Simulation summary

With PET-OMat-S (machine-learned potential), we obtain for Ca2CuO3 in #71 (uniaxial [100] strain of -1%) an average volume per atom of 13 Å³ per atom. When unstrained Ca2CuO3 (Immm) is measured, the volume is 12.56 Å³/atom (diffraction).
Calculations on cubic CdO2 in Pa-3 (-3.6% biaxial strain in the (110) plane) with r2SCANh+SOC yield an average volume per atom of 12 Å³ per atom.
Calculations on Ca4AlGa3O10 in #42 with PBEsol yield an average volume per atom of 12 Å³ per atom.
Calculations on Cs2SrZnBi2 in #115 with r2SCAN yield an average volume per atom of 43 Å³ per atom.
With LAK, we obtain for Ni2PdSn in P63/mmc an average volume per atom of 15 Å³ per atom.
Calculations on ZrNi2P2 in #139 with optPBE-vdW yield an average volume per atom of 13 Å³ per atom.
Calculations on Sn3SeTe2 in #164 with LDA yield an average volume per atom of 28 Å³ per atom.
Calculations on ZnSe in #160 (+1% biaxial strain parallel to (0001)) with HSE06 yield an average volume per atom of 23 Å³ per atom. When unstrained ZnSe (F-43m) is measured, the volume is 22.55 Å³/atom (diffraction).